## Ga3AlPAs3 (space group P3m1, #156)
PBEsol results
remark: without LO-TO splitting
highest phonon wavenumber at q = 0 (without LO–TO splitting): 375 cm⁻¹

## RuCo2Ag (space group P3m1, #156), under 6 GPa
r²SCAN results
remark: without LO-TO splitting
highest phonon wavenumber at q = 0 (without LO–TO splitting): 317 cm⁻¹

## GaN, shear strain of +2.25% between the [1-100] and [11-20] directions
LDA results
remark: without LO-TO splitting
highest phonon wavenumber at q = 0 (without LO–TO splitting): 697 cm⁻¹
experiment: unstrained GaN (P63mc): highest zone-centre phonon 692 cm⁻¹ (300 K, inelastic x-ray scattering)

## 2H-NbSe2, shear strain of +4.5% between the [1-100] and [0001] directions
rVV10 results
remark: without LO-TO splitting
highest phonon wavenumber at q = 0 (without LO–TO splitting): 281 cm⁻¹

## Ca3BBiO3 (space group P63/mmc, #194), in the Ca3BSbO3 lattice
PBEsol results
remark: without LO-TO splitting
highest phonon wavenumber at q = 0 (without LO–TO splitting): 1266 cm⁻¹

## InGa3P3Sb (space group R3m, #160), -0.5% (0001) biaxial strain
r²SCAN results
remark: without LO-TO splitting
highest phonon wavenumber at q = 0 (without LO–TO splitting): 367 cm⁻¹

## beta-SeO2 (space group Pmc21), +0.8% biaxial strain in the (001) plane
rVV10 results
remark: without LO-TO splitting
highest phonon wavenumber at q = 0 (without LO–TO splitting): 857 cm⁻¹

## alpha-GeSe, uniaxially strained by +1% along [010]
rVV10 results
remark: without LO-TO splitting
highest phonon wavenumber at q = 0 (without LO–TO splitting): 208 cm⁻¹
experiment: unstrained GeSe (gamma, hexagonal layered, P63mc): highest zone-centre phonon 269 cm⁻¹ (Raman spectroscopy)

## Hg5SSeTe3 (space group R3m, #160), uniaxially strained by -2% along [0001]
SevenNet-l3i5 (machine-learned potential) results
remark: without LO-TO splitting
highest phonon wavenumber at q = 0 (without LO–TO splitting): 222 cm⁻¹

## Sr2ThLi2S5 (space group C2/m)
HISS+SOC results
remark: without LO-TO splitting
highest phonon wavenumber at q = 0 (without LO–TO splitting): 404 cm⁻¹

## hexagonal LiIO3
r²SCAN results
remark: without LO-TO splitting
highest phonon wavenumber at q = 0 (without LO–TO splitting): 816 cm⁻¹
experiment: highest zone-centre phonon 848 cm⁻¹ (single crystal, E1 polar mode, Raman)

## Ba2AgP (space group R-3m, #166)
PET-MAD-S 1.6 (machine-learned potential) results
remark: without LO-TO splitting
highest phonon wavenumber at q = 0 (without LO–TO splitting): 200 cm⁻¹

## Rb3InP2 (space group Ibam, #72)
MACE-MPA-0 (machine-learned potential) results
remark: without LO-TO splitting
highest phonon wavenumber at q = 0 (without LO–TO splitting): 253 cm⁻¹

## RbNbO3 (space group R3m)
LDA results
remark: without LO-TO splitting
highest phonon wavenumber at q = 0 (without LO–TO splitting): 541 cm⁻¹

## ScCd3AlO6 (space group R3m, #160), under 8 GPa
PBEsol results
remark: without LO-TO splitting
highest phonon wavenumber at q = 0 (without LO–TO splitting): 729 cm⁻¹

## Cr3WSb8 (space group P422, #89), -2.4% (110) biaxial strain
PET-OMat-S (machine-learned potential) results
remark: without LO-TO splitting
highest phonon wavenumber at q = 0 (without LO–TO splitting): 280 cm⁻¹